{"formula": "PtCo2Si3", "sg": "P4/mmm", "xc": "DFT-LDA", "magnetic moment [μB/atom]": 0.0}
{"formula": "L10 NiFe", "experimental value": "Fe0.5Ni0.5 (alloy, Fm-3m): saturation moment per atom 1.65 μB (magnetisation)", "xc": "DFT (PBE)", "magnetic moment [μB/atom]": 1.7}
{"formula": "MnFe2", "sg": "Fmmm, no. 69", "case": "+1.5% shear deformation between [001] and [100]", "xc": "DFT (PBE)", "magnetic moment [μB/atom]": 1.7}
{"formula": "Cs2MnS2", "sg": "Ibam", "xc": "DFT (PBE)", "remark": "not the ground state", "magnetic moment [μB/atom]": 1.0}